compound; space group; case; functional; remark; result; measured
2H-SiC; P63mc; -2% uniaxial strain along [1-100]; PET-MAD-S 1.6+D3(BJ) (machine-learned potential); -; "energy relative to the unstrained cell 5.613 meV/atom; uniaxial stress, positive in tension -8.868 GPa"; -
BaHfO2S; P4/mmm, no. 123; -; GGA-PBEsol; -; electron effective mass 0.38 electron masses; -
trigonal tellurium; P3121, no. 152; -; PBE+D3(BJ); -; lowest optical phonon at the zone centre (negative if imaginary) 80.95 cm⁻¹; -
thortveitite-type yttrium pyrosilicate; -; -; GGA-PBEsol; -; volume 13.0 Å³ per atom; volume = 12.92 Å³/atom (280 K, diffraction)
Ti2CN; Pmmm, no. 47; Pmmm ordering; AM05; -; calculated band gap 0.00 eV; -
W2MoSi6; C222; +1.5% biaxial strain in the (001) plane, other dimensions held; MACE-MPA-0 (machine-learned potential); -; "energy relative to the unstrained cell 12.13 meV/atom; mean in-plane stress, positive in tension 9.147 GPa"; -
HfWO5; Pm, no. 6; biaxial ε∥ = -3%, (100) plane; GGA-PBEsol; -; mean in-plane stress, positive in tension -6.998 GPa; -
BaMn2Nb2O9; Cmc21, no. 36; -; PBE+U; -; magnetic moment 0.57 μB per atom; -
Pt2Si; I4/mmm; -; GGA-PBEsol; without LO-TO splitting; highest zone-center phonon 344 cm⁻¹; -
HfTiN2; P-6m2; -; r2SCAN+rVV10; -; density of states within about 0.2 eV of the Fermi level 0.262 states/eV per atom; -
MgCd2ZnSe4; I-4, no. 82; -; GLLB-SC; -; hole mass (harmonic mean over directions) 0.354 m_e; -
yttrium nickel borocarbide; I4/mmm, no. 139; biaxial ε∥ = +1.5%, (110) plane; GGA-PBEsol; -; strain normal to the (110) plane -0.901 %; -
wurtzite gallium arsenide; -; -; GGA-PBE; -; "elastic Debye temperature 318.7 K; hole mass (harmonic mean over directions) 0.090 m_e"; "GaAs (F-43m): hole mass = 0.5 m_e (298 K); GaAs (zincblende, F-43m): Debye temperature = 355 K"
Sc3Hf2N3O4; Immm, no. 71; -; GGA-PBEsol; -; calculated smallest direct gap 0.304 eV; -
CaCu2Ge2; I4/mmm, no. 139; -; GGA-PBE; -; volume 17.9 Å³ per atom; -
PbSi2N4; Pm, no. 6; -; GGA-PBE; -; electron effective mass 0.37 electron masses; -